DFT results

When Ta3Nb4Ru7 in P4mm, No. 99 is calculated with PBEsol (remark: doubtful: it includes the strain energy of another functional's geometry), the energy of formation is -0.2 eV/atom. We ran TPSS on RuRhCo2 in Cm, No. 8 (remark: doubtful: it includes the strain energy of another functional's geometry) and found that its energy of formation is 0.1 eV/atom. We ran SevenNet-0+D3(BJ) (machine-learned potential) on ordered Y3Sc0.5In0.5N4 in R-3m, No. 166 and found that its energy of formation is -1.6 eV/atom. We ran PBE on Sn3PO4F3 in R3, No. 146 and found that its energy of formation is -2.0 eV/atom. When HfVO4 in P-4m2 is calculated with r2SCAN (remark: doubtful: it includes the strain energy of another functional's geometry), the energy of formation is -3.1 eV/atom. We ran LDA on 2H-gallium monophosphide and found that its energy of formation is -0.4 eV/atom. Measurements on GaP (zincblende, F-43m) find a formation enthalpy of -102.5 kJ/mol (300 K). When cubic germanium(II) telluride is calculated with r2SCAN, the energy of formation is 0.0 eV/atom. Experiment gives GeTe (R3m) a formation enthalpy of -7.8 kcal/mol (298 K). When Pb2Ti2N3F3 in Pmmm, No. 47 is calculated with SevenNet-l3i5 (machine-learned potential), the energy of formation is -1.4 eV/atom. We ran PBE on ordered AlSb0.5As0.5 in P-4m2, No. 115 and found that its energy of formation is -0.3 eV/atom. We ran PBE on NbZr2O6 in Immm, No. 71 and found that its energy of formation is -3.0 eV/atom. We ran PBEsol on Pb3Sn in C2/m and found that its energy of formation is 0.0 eV/atom. We ran AM05 on Cu6AlBi in Pmm2, No. 25 (remark: doubtful: it includes the strain energy of another functional's geometry) and found that its energy of formation is 0.1 eV/atom. We ran PBE on CuZnO2 in P-6m2 and found that its energy of formation is -0.9 eV/atom. We ran r2SCAN on rhombohedral potassium metaniobate in R3m, No. 160 (remark: doubtful: it includes the strain energy of another functional's geometry) and found that its energy of formation is -2.8 eV/atom. Experiment gives KNbO3 (orthorhombic perovskite, Amm2) a formation enthalpy of -1336 kJ/mol (powder, 298 K, oxide melt solution calorimetry with thermochemical cycle). When SrInAlO4 in R3m, No. 160 is calculated with MACE-MPA-0 (machine-learned potential), the energy of formation is -2.4 eV/atom. When ordered Ta0.5Nb0.5N in P-6m2, No. 187 is calculated with PET-OMAD-S (machine-learned potential), the energy of formation is -1.3 eV/atom.